At the DFT (PBEsol) level, Al5PAs4 (I-4) (-4.5% biaxial strain in the (001) plane) (remark: without LO-TO splitting) shows a highest zone-center phonon of 438 cm⁻¹.
According to SevenNet-0 (machine-learned potential), ZrTi2NbO8 (zirconium titanium niobium oxide) (P-1) (remark: without LO-TO splitting) has a highest zone-center phonon of 640 cm⁻¹.
At the DFT (PBEsol) level, ScPdSn (F-43m) (remark: without LO-TO splitting) shows a highest zone-center phonon of 210 cm⁻¹.
According to PET-OMAD-S (machine-learned potential), Li2BC2 (I4/mmm) (remark: without LO-TO splitting) has a highest zone-center phonon of 1494 cm⁻¹.
According to DFT (PBEsol), rutile (TiO2) (-1% biaxial strain in the (001) plane) (remark: without LO-TO splitting) has a highest zone-center phonon of 813 cm⁻¹. Experimentally, unstrained TiO2 (rutile, P42/mnm) has a highest zone-centre phonon of 826 cm⁻¹ (B2g, highest Raman-active mode).
At the DFT (PBE) level, 4H-SiC (P63mc) (+0.5% biaxial strain in the (0001) plane) (remark: without LO-TO splitting) shows a highest zone-center phonon of 889 cm⁻¹. Measurements on unstrained SiC (3-layer polytype, F-43m) find a highest zone-centre phonon of 795 cm⁻¹ (Raman).
According to SevenNet-0 (machine-learned potential), InScO3 (indium scandium oxide) (P6_3/mmc) (remark: without LO-TO splitting) has a highest zone-center phonon of 599 cm⁻¹.
At the DFT (PBEsol) level, LaRhSi3 (I4mm) (+1.2% shear strain between [100] and [001]) (remark: without LO-TO splitting) shows a highest zone-center phonon of 369 cm⁻¹.
According to MACE-MPA-0 (machine-learned potential), Pt3Ti3GeSi2 (P-6) (remark: without LO-TO splitting) has a highest zone-center phonon of 377 cm⁻¹.
At the GFN1-xTB (tight binding) level, ZnIn6SiN8 (Pm) (remark: without LO-TO splitting) shows a highest zone-center phonon of 734 cm⁻¹.
According to r²SCAN+D3(BJ), LiHgP (lithium mercury phosphide) (F-43m) (remark: doubtful: the k-mesh, or the interpolation on it, may be too coarse; without LO-TO splitting) has a highest zone-center phonon of 276 cm⁻¹.
At the PET-OMAD-S (machine-learned potential) level, Li3AgH8N4 (I-4) (remark: without LO-TO splitting) shows a highest zone-center phonon of 3375 cm⁻¹.
At the DFT (PBEsol) level, SnScSe2I (I-4m2) (remark: without LO-TO splitting) shows a highest zone-center phonon of 250 cm⁻¹.
According to MACE-MPA-0 (machine-learned potential), Pb2NbTiO6 (lead niobium titanium oxide) (P4/mmm) (remark: without LO-TO splitting) has a highest zone-center phonon of 455 cm⁻¹.
At the DFT (PBE) level, MgZnO2 (Pmn21) (-0.8% biaxial strain in the (001) plane) (remark: without LO-TO splitting) shows a highest zone-center phonon of 539 cm⁻¹.
According to DFT (PBE), AlBN2 (R3m) (remark: without LO-TO splitting) has a highest zone-center phonon of 1006 cm⁻¹.
At the PET-OMat-S (machine-learned potential) level, Pd3Ni3GeSi2 (P-6) (remark: without LO-TO splitting) shows a highest zone-center phonon of 376 cm⁻¹.
According to SevenNet-0 (machine-learned potential), antiperovskite Ca3NBi (Pm-3m) (remark: without LO-TO splitting) has a highest zone-center phonon of 273 cm⁻¹.
At the GFN1-xTB (tight binding) level, NaTi3Se6 (sodium titanium selenide) (P-3m1) (remark: doubtful: it relaxed to a cell whose proportions differ from the given one's by over 8%; without LO-TO splitting) shows a highest zone-center phonon of 284 cm⁻¹.
At the DFT (PBE) level, tetragonal PbTiO3 (P4mm) (-1.5% uniaxial strain along [100]) (remark: without LO-TO splitting) shows a highest zone-center phonon of 755 cm⁻¹. When unstrained PbTiO3 (tetragonal, P4mm) is measured, the highest zone-centre phonon is 794 cm⁻¹ (single crystal, A1(LO3) mode, Raman).
At the PET-OMat-S (machine-learned potential) level, HfSiSe (P4/nmm) (+2% biaxial strain in the (001) plane, other dimensions held) (remark: without LO-TO splitting) shows a highest zone-center phonon of 317 cm⁻¹.
According to PET-MAD-S 1.6 (machine-learned potential), LiZnAlF6 (lithium zinc aluminum fluoride) (P312) (remark: without LO-TO splitting) has a highest zone-center phonon of 572 cm⁻¹.
According to SevenNet-l3i5 (machine-learned potential), Au6AsPO8 (P23) (remark: without LO-TO splitting) has a highest zone-center phonon of 841 cm⁻¹.
According to PET-OMAD-S (machine-learned potential), BiGeSbTe4 (I-4m2) (remark: without LO-TO splitting) has a highest zone-center phonon of 113 cm⁻¹.
At the PET-MAD-S 1.6+D3(BJ) (machine-learned potential) level, YSc2AlN4 (yttrium scandium aluminum nitride) (P2/m) (remark: without LO-TO splitting) shows a highest zone-center phonon of 704 cm⁻¹.
According to DFT (PBEsol), Zn2SSe (P-4m2) (-1.5% biaxial strain in the (100) plane) (remark: without LO-TO splitting) has a highest zone-center phonon of 297 cm⁻¹.
According to DFT (PBEsol), ScInN2 (P4/mmm) (-1% uniaxial strain along [100]) (remark: without LO-TO splitting) has a highest zone-center phonon of 502 cm⁻¹.
At the DFT (PBEsol) level, AgAuSe (silver gold selenide) (Cmcm) (remark: without LO-TO splitting) shows a highest zone-center phonon of 210 cm⁻¹.
At the DFT (PBEsol) level, GaSb (gallium antimonide) (+1.5% biaxial strain in the (110) plane) (remark: without LO-TO splitting) shows a highest zone-center phonon of 221 cm⁻¹. In experiments on GaSb (F-43m), the highest zone-centre phonon is 226 cm⁻¹ (by Raman scattering, on a bulk sample).
According to DFT (PBEsol), Sc4Ga3N7 (C2/m) (remark: without LO-TO splitting) has a highest zone-center phonon of 689 cm⁻¹.
At the PBE+D3(BJ) level, Sn2Cu intermetallic (Fm-3m) (remark: without LO-TO splitting) shows a highest zone-center phonon of 136 cm⁻¹.
At the bond-order (force field) level, Cd6Se5Te (Cm) (remark: without LO-TO splitting) shows a highest zone-center phonon of 226 cm⁻¹.